Computed values

A lead-on-hafnium substitution in cubic Hf6Zr2N (Fm-3m) (1 out of 24) was studied in vdW-DF3-opt1, where its N(E) within ~0.4 eV of EF equals 1.087 states/eV per atom.
A (100)-oriented slab of ordered Cs0.6Rb0.4I (approx. thickness: 8 Å, orientation: {211} (parent cubic basis), substitution: Tl for outermost Cs) was studied in sX-LDA, where its calculated energy band gap equals 2.54 eV.
A neutral ruthenium-site vacancy (site 2 of 2) in rhombohedral LaBiRu2O6 (R3) (30 atoms per supercell, pure elements as reference) was studied in SevenNet-l3i5 (machine-learned potential) (remark: doubtful: the cell, or its vacuum, may be too small for this result), where its E_f equals -1.22 eV.
Within PBE0, neutral antisite tellurium on the sulfur sublattice (site 3 of 3) in monoclinic Cd3Hg3S5Te (Cm) (36-atom host supercell) is found to have a calculated maximum bandgap in the neighbourhood of the Fermi energy of 1.923 eV and a calculated occupied-unoccupied gap of 1.923 eV.
Within r²SCAN, Al substituting for Zn (site 2 of 2) in Hf2Zn3Ga (Fmmm) (1 in 18) is found to have a length of lattice vector a of 6.323 angstrom, a unit-cell parameter b of 8.522 angstrom, a c of 14.76 angstrom, a ⟨dNN⟩ (dopant site, 3-fold coordination) of 2.480 angstrom and a ΔV/V (per-atom volumes) of 0.233 %.
Within HSE, the (110) tetragonal Mg4MnPd5 surface (P4/mmm) (film 8.5 angstroms in thickness) (remark: not the ground state; doubtful: it includes the strain energy of another functional's geometry) is found to have an E_surf of 1.19 J/m^2.
Within r²SCAN, a niobium-on-tin substitution (next to 4 S and 2 Te) in a sheet of ordered SnS1.5Te0.5 (1 out of 12) is found to have a work function of 5.42 eV.
A two-dimensional structure of monoclinic ZrTi2Sn2S10 (C2/m) (layer count 2) was studied in HSE06+D3(BJ), where its electron effective mass m* equals 0.47 m0.
Within HSE, the (001) anti-B-sesquioxide-type Mg3N2 surface (C2/m) (film 10.6 angstroms in thickness) is found to have a calculated energy band gap of 0.46 eV. As measured, bulk Mg3N2 (Ia-3) has a band gap of 2.8 eV.
Neutral antisite magnesium on the nickel sublattice in monoclinic MgNi4Al8 (C2/m) (26 atoms per supercell, pure elements as reference) was studied in r²SCAN, where its E_f equals 2.63 eV.
rhombohedral Sr2AsAt (R-3m) was studied in r²SCAN, where its elastic tensor component C44 equals 16.64 GPa, its polycrystalline Poisson's ratio ν (Hill average) equals 0.240, its longitudinal wave velocity of the polycrystalline aggregate equals 3.199 km s⁻¹, its transverse elastic wave velocity in the polycrystal equals 1.870 km s⁻¹ and its Debye temperature from elastic constants equals 184.4 K.
Neutral antisite calcium on the lithium sublattice (site 2 of 2) in rhombohedral Li2CaPbCl6 (R3) (30 atoms per supercell, pure elements as reference) was studied in HSE, where its E_f equals -0.43 eV.
Within GGA-PBEsol, tetragonal RuPtNi3Al5 (P4mm) is found to have a bulk modulus B0 of 187 GPa.
Within HSE12s, the (311) surface of VRh3 (Pm-3m) (4.5 Å film) is found to have a work function of 4.84 eV.
A (001)-oriented slab of CaIn2Ir4Ge4 (thickness ≈ 13 Å, indices referred to the ordered cell, Sn substituted for the outermost Ge) was studied in r²SCAN, where its work function equals 4.74 eV.
Within r2SCAN+D3(BJ)-ATM, a carbon-on-nitrogen substitution (site 1 of 2) in rhombohedral Hf2ZrN2 (R3m) (1 out of 14) is found to have a N(E) within ~0.4 eV of EF of 0.558 states/eV per atom.
Within r²SCAN, a tin-on-arsenic substitution (site 1 of 5) in monoclinic In7AlAs5Sb3 (Pm) (1 out of 10) is found to have a substitution energy E_sub of 1.33 eV.
Within GGA-PBEsol, monoclinic Co3NiAg2Al15 (Cm) is found to have a net spin moment of 0.07 μB/atom.
Ba4N4ClF (C2) was studied in r²SCAN, where its ρ equals 4.945 g/cm³, its mean NN distance equals 2.130 angstrom, its length of lattice vector a equals 14.89 angstrom, its unit-cell parameter b equals 4.311 angstrom, its c equals 7.074 angstrom and its conventional-cell β equals 102.7 deg.
Within GGA-PBEsol, rhombohedral KPtF6 (R-3) is found to have an E_f of -1.76 eV/atom.
A neutral gold-site vacancy (4-fold site) in tetragonal Sr2Au3Zn4Sn (P-4m2) (30-atom host supercell) was studied in r2SCAN+D3(BJ)+SOC, where its N(E) within ~0.4 eV of EF equals 0.409 states/eV per atom.
A neutral platinum-site vacancy (5-fold site) in triclinic Sr3Pt4Ga7 (P-1) (28 atoms per supercell, pure elements as reference) was studied in PET-MAD-S 1.6 (machine-learned potential), where its E_f equals 2.17 eV.
A neutral vanadium-site vacancy in tetragonal KAg2VO4 (I-42m) (32 atoms per supercell, pure elements as reference) was studied in GGA-PBEsol (remark: doubtful), where its E_f equals 12.88 eV.
cubic TaMo3 (Fm-3m) was studied in HSE, where its N(E) within ~0.2 eV of EF equals 0.406 states/eV per atom and its mean carrier speed at the Fermi energy equals 8.339 10⁵ m/s.
Within DFT-LDA, a silver-on-vanadium substitution in tetragonal scheelite BiVO4 (1 out of 4) (remark: doubtful: it includes the strain energy of another functional's geometry) is found to have a substitution energy E_sub of 11.58 eV.
Within r²SCAN, trigonal Hf5ZrC4N2 (P3m1) is found to have a length of lattice vector a of 3.266 angstrom and a c of 16.00 angstrom.
Within DFT-LDA, an antimony-on-silicon substitution (next to 8 Mo and 2 Si) in tetragonal Mo5Si3 (I4/mcm) (1 out of 18) (remark: doubtful: it includes the strain energy of another functional's geometry) is found to have a substitution energy E_sub of 3.33 eV.
Within r²SCAN, a carbon-on-germanium substitution in monoclinic Cu2GeTe3 (Cm) (1 out of 5) is found to have a N(E) within ~0.4 eV of EF of 0.248 states/eV per atom.
Within r²SCAN, a nitrogen-on-carbon substitution (next to 3 Mo and 1 Ta) in trigonal TaMoSiC3 (P3m1) (1 out of 12) is found to have a substitution energy E_sub of -1.54 eV.
Within r²SCAN, the (11-20) hexagonal Sc2CS surface (P63/mmc) (film 8.5 angstroms in thickness) is found to have a mean NN distance of 2.287 angstrom, a film thickness measured between the outermost atomic centers of 7.610 angstrom and a minimum interatomic distance of 2.146 angstrom.
Within HSE, the (11-20) rhombohedral CoNiCu2 surface (R3m) (film 5.0 angstroms in thickness) is found to have a net spin moment of 0.78 μB/atom.
IrRh (Pmmn) was studied in rev-vdW-DF2 (remark: doubtful), where its mean carrier speed at the Fermi energy equals 4.537 10⁵ m/s.